First-principles data

When monoclinic NiBi2SnO6 [Cm] is calculated with hybrid DFT (HSE06) (remark: not the ground state), the net magnetic moment μ is 0.2 μB per atom.

When 2H-silver ((10-10) in-plane biaxial strain of +2.4%, no out-of-plane cell relaxation) is calculated with EAM (force field), the lowest zone-centre optic mode frequency (negative when imaginary) is 66.24 cm⁻¹.

We ran DFT (r2SCAN) on tetragonal PtCoNi6 [P4/mmm] (remark: doubtful: it includes the strain energy of another functional's geometry) and found that its heat of formation is 0.0 eV per atom.

Measurements on CuGaTe2 (chalcopyrite, I-42d) find a density of 5.99 g/cm³. When CuGaTe2 [R3m] is calculated with DFT-PBEsol, the calculated density is 5.993 g cm⁻³, the average nearest-neighbour interatomic distance is 2.547 angstrom, the a-axis length is 4.249 angstrom, the c-axis length is 20.65 angstrom and the shortest interatomic distance involving Cu is 2.518 angstrom.

Experiment gives CoFe (Pm-3m) a volume of 11.66 Å³/atom (diffraction). We ran EAM (force field) on B2 CoFe [Pm-3m] and found that its V/N is 11 A^3/atom.

In experiments on BaSnO3 (Pm-3m), the density is 7.24 g/cm³ (cubic, 298 K) and a = 4.112 Å (cubic perovskite). When cubic BaSnO3 [Pm-3m] is calculated with DFT-PBEsol, the calculated density is 7.140 g cm⁻³, the average nearest-neighbour interatomic distance is 2.239 angstrom, the a-axis length is 4.135 angstrom and the average Ba-site bond length (5 nearest neighbors) is 2.924 angstrom.

When a sheet of BiAsS3 is calculated with HSE06@PBE, the calculated minimum direct energy gap is 2.104 eV.

We ran DFT (LDA) on monoclinic MgCd2ZnS4 [Pm] (+1.2% (001) biaxial strain) and found that its mh* (harmonic average over directions) is 0.431 m0, its E_strain is 1.857 meV/atom and its average in-plane stress (tensile positive) is 1.123 GPa.